Computed values

formula & symmetry & system & functional & remark & calculated band gap [eV] & observed \\
\hline
Bi₄Sb₂Se₉ & - & sheet & HSE06 & - & 1.2 & - \\
MoNbSe₄ & - & sheet & LDA & doubtful: a reported test of magnetic order or of stability may not show what is said of it & 0.0 & - \\
ε-InSe & P-6m2 & - & PBE+D3(BJ) & - & 0.3 & band gap 1.31 eV (4 K, near-band-edge photoluminescence peak) \\
Pb₆Se₃Sn₂Te₅ & Amm2 & - & HSE06 & doubtful: the step to a band edge, which was taken from another method's bands, may not hold here & 0.0 & - \\